r2SCAN+rVV10 gives VYO4 in I41/amd, #141 a shear modulus G of 53 GPa and an E of 142 GPa. Measurements on it find a Young's modulus of 133 GPa. r2SCAN+rVV10 gives HgCs in P-1, #2 a shear modulus G of 3 GPa and an E of 9 GPa. r2SCAN predicts that MoMgLa2O6 in P-1, #2 has a shear modulus G of 59 GPa and an E of 157 GPa. PBEsol predicts that La8Ir24Al15Si in Cmm2 has a shear modulus G of 86 GPa and an E of 223 GPa. r2SCAN predicts that GdCo2B2C in I4/mmm has a shear modulus G of 86 GPa and an E of 223 GPa. r2SCAN gives AgSbTe2 in R-3m, #166 a shear modulus G of 20 GPa and an E of 53 GPa. r2SCAN+U gives perovskite SnCaO3 a shear modulus G of 89 GPa and an E of 227 GPa. In experiments on it, the shear modulus is 88 GPa (powder, ultrasonic interferometry). r2SCAN gives Al5C3N in P63/mmc, #194 a shear modulus G of 124 GPa and an E of 303 GPa.